DFT results

GdTa3O9 in P21/m
functional: DFT (r2SCAN)
remark: the magnetic order is undecided
maximum atomic magnetic moment μ_max: 6.89 Bohr magnetons
magnetisation μ0M: 0.00 T
energy by which FM order is favored over the best competing order: 0.0 meV per magnetic atom

Ag4MnO3S in P1
functional: r²SCAN+rVV10
remark: the magnetic order is undecided
maximum atomic magnetic moment μ_max: 4.23 Bohr magnetons
magnetisation μ0M: 0.00 T
spin polarization ratio at the Fermi energy (absolute value): 0.00 %
energy by which FM order is favored over the best competing order: -24 meV per magnetic atom

AcMnGa3 in Pm-3m
functional: SCAN
maximum atomic magnetic moment μ_max: 2.32 Bohr magnetons
magnetisation μ0M: 0.00 T
spin polarization ratio at the Fermi energy (absolute value): 0.00 %
energy by which FM order is favored over the best competing order: -264 meV per magnetic atom

ZnMn2SiS5 in C222
functional: r²SCAN+rVV10
maximum atomic magnetic moment μ_max: 4.14 Bohr magnetons
magnetisation μ0M: 0.00 T
energy by which FM order is favored over the best competing order: -121 meV per magnetic atom

Li2Be2MnAl2O7 in P3m1
functional: r²SCAN+U
maximum atomic magnetic moment μ_max: 3.65 Bohr magnetons
magnetisation μ0M: 0.00 T
energy by which FM order is favored over the best competing order: -483 meV per magnetic atom

Sr2LaSi in P21/c
functional: DFT (r2SCAN)
remark: the magnetic order is undecided
maximum atomic magnetic moment μ_max: 0.17 Bohr magnetons
magnetisation μ0M: 0.00 T
spin polarization ratio at the Fermi energy (absolute value): 0.00 %
energy by which FM order is favored over the best competing order: -3 meV per magnetic atom

Y2Ni2O5 in P21
functional: r²SCAN+U
maximum atomic magnetic moment μ_max: 1.57 Bohr magnetons
magnetisation μ0M: 0.00 T
energy by which FM order is favored over the best competing order: -62 meV per magnetic atom

ScCo2Sn in P4/mmm
functional: DFT (r2SCAN)
maximum atomic magnetic moment μ_max: 1.30 Bohr magnetons
magnetisation μ0M: 0.00 T
spin polarization ratio at the Fermi energy (absolute value): 0.00 %
energy by which FM order is favored over the best competing order: -41 meV per magnetic atom
observed: ScCo2Sn (Fm-3m): saturation moment per atom = 0.255 μB (at 4.2 or 5 K); ScCo2Sn (Fm-3m): ordered moment = 0.55 μB (for Co, magnetization at 5 K)